DFT results

| Formula | Space group | System | Theory | Remark | Result | measured |
|---|---|---|---|---|---|---|
| 3C-SiC | - | - | PBE | - | cell volume per atom 10 Å3/atom | volume 10.35 Å³/atom (diffraction) |
| L12 Fe3Ni | Pm-3m | (1 1 1) face, film thickness 8.3 Å | PBEsol | - | magnetic moment 2.2 μB per atom | - |
| monoclinic GaAlO3 | C2/m | - | PBE | doubtful: it includes the strain energy of another functional's geometry | ΔEf -2.4 eV per atom | - |
| Ti2WSi6 | C2/m | (100) surface, 8.1 Å film | PBEsol | - | surface energy γ 1.9 J m⁻² | - |
| Al7InN4P4 | Cm | - | PET-OMat-S (machine-learned potential) | - | incompressibility 114 GPa | - |
| Hf2TaC3 | Immm | (0 1 0) face, film thickness 9.1 Å | r2SCAN | - | E_vac − EF 3.6 eV | - |
| MgZn5O6 | P3m1 | neutral O vacancy (site 1 of 6), 36-atom cell, from the pure elements | MACE-MPA-0+D3(BJ) (machine-learned potential) | - | formation energy 4.3 eV | - |
| Ba4In2S5Te2 | P4/mbm | neutral In vacancy, 26-atom cell, from the pure elements | PBE | - | formation energy 4.3 eV | - |
| CoFe | Imma | (0 0 1) face, film thickness 15.9 Å | PBEsol | - | surface energy γ 2.6 J m⁻² | - |
| TaSiC2 | P3m1 | (11-20) face, film thickness 6.4 Å | PBE | - | electronic density of states near the Fermi level (within about 0.2 eV) 0.276 states/eV per atom | - |
| Sc2Ta2GaAs | F222 | - | PBE | - | incompressibility 130 GPa | - |
| Ti2TaNbC4 | R3m | - | PBEsol | - | electronic density of states near the Fermi level (within about 0.4 eV) 0.296 states/eV per atom | - |